Calculated properties

* SnGe (space group Imm2): PET-OMAD-S (machine-learned potential) V/N 29 Å³ per atom
* β-Ge3N4, +2% biaxial strain in the (0001) plane: MACE-MPA-0+D3(BJ) (machine-learned potential) strain energy 10.52 meV per atom, avg. in-plane stress (+ = tension) 6.689 GPa
* Mo4Cr4CN7 (space group P3m1), +2.4% biaxial strain in the (0001) plane: PET-MAD-S 1.6 (machine-learned potential) V/N 9 Å³ per atom
* CdZnS2 (space group R3m, rhombohedral), -0.5% biaxial strain in the (10-10) plane: Stillinger-Weber (force field) (remark: without LO-TO splitting) ω_max(Γ) 453 cm^-1
* TaNbW2Se8 (space group Pmm2, orthorhombic), -1.2% biaxial strain in the (010) plane: LDA DOS near EF (about ±0.4 eV) 0.362 states/eV per atom
* Y2TaNbO8 (space group Immm, orthorhombic), at 10 GPa: PBE V/N 13 Å³ per atom
* Ba2H3NO6 (space group P-62m, hexagonal): GLLB-SC calculated direct band gap 4.331 eV
* Cd3Hg3Zn2Se8 (space group Cmm2, orthorhombic): Stillinger-Weber (force field) (remark: without LO-TO splitting) ω_max(Γ) 295 cm^-1
* InGaZnO4 (space group R3m, rhombohedral), +1.5% biaxial strain in the (0001) plane: PBE me* 0.18 m_0 [observed: unstrained InGaZnO4 (R-3m): electron mass = 0.2 m_e (Seebeck coefficient against carrier density)]
* HfSnSi2O8 (space group I-4m2, tetragonal): PBE elastic modulus C13 137.5 GPa, elastic modulus C33 431.6 GPa, elastic modulus C44 90.41 GPa
* Sc5BN6 (space group P3m1): PBEsol (remark: doubtful) cell parameter along the c axis 15.01 Å
* TiSiO4 (space group Cmmm): LDA (remark: doubtful) softest optical mode frequency at q = 0 (negative if unstable) 124.5 cm^-1, relative permittivity εr (electronic contribution, averaged over directions) 5.726, long-wavelength index of refraction (isotropic average) 2.393
* h-BN (space group P6_3/mmc, hexagonal), at 1.5 GPa: WC me* 0.47 m_0
* Mo4S3Se3Te2 (space group P3m1, trigonal): PBE+D3(BJ) unit-cell edge length a 3.276 Å, cell parameter along the c axis 25.46 Å, density 6.822 g/cm³, mean distance to the closest neighbouring atom 2.510 Å
* V5B2Si (space group I4/mcm, tetragonal): PET-OMat-S (machine-learned potential) V/N 11 Å³ per atom [observed: volume = 11.38 Å³/atom (diffraction)]
* CuIn4 (space group I4/mmm, tetragonal), +1% uniaxial strain along [001]: PBE unit-cell edge length a 3.292 Å, cell parameter along the c axis 21.84 Å, density 7.335 g/cm³, mean distance to the closest neighbouring atom 3.042 Å, smallest first-neighbour distance of indium 2.874 Å, longest In–X distance (X = first-shell neighbor) 3.445 Å
* MnFe5Sn2Ge2 (space group Cm, monoclinic), +3% uniaxial strain along [100]: MACE-MPA-0 (machine-learned potential) strain energy 5.019 meV per atom, tension-positive uniaxial stress 3.475 GPa
* SnZnO2 (space group P4mm): SevenNet-l3i5+D3(BJ) (machine-learned potential) formation enthalpy -1.2 eV/atom
* Ba2GaTaO6 (space group P4/mmm, tetragonal): PBEsol formation enthalpy -2.8 eV/atom
* TiNbRu4RhAl3 (space group Amm2): LDA (VWN) DOS near EF (about ±0.2 eV) 0.403 states/eV per atom
* hedenbergite (CaFeSi2O6), -1% biaxial strain in the (100) plane: PET-OMat-S (machine-learned potential) V/N 12 Å³ per atom [observed: unstrained CaFeSi2O6 (C2/c): volume = 11.27 Å³/atom (diffraction)]
* CaSe2 (space group I4/mmm, tetragonal), +3% uniaxial strain along [001]: PBEsol+D3 V/N 25 Å³ per atom
* rock-salt PbSe (space group Fm-3m): LDA GH 34.37 GPa, modulus of elasticity (Hill average) 86.38 GPa, elastic modulus C11 154.3 GPa, elastic modulus C12 11.59 GPa, elastic modulus C44 20.06 GPa, Hill-averaged Poisson ratio 0.257 [observed: shear modulus = 26.2 GPa (isotropic average of measured elastic constants), Young's modulus = 66.9 GPa (clausthalite), C11 = 123.7 GPa (300 K), C12 = 19 GPa (cubic), C44 = 15.9 GPa (300 K), Poisson's ratio = 0.291 (isotropic average of measured elastic constants)]
* La3Co4In4 (space group C2/m, monoclinic): PBE formation enthalpy -0.1 eV/atom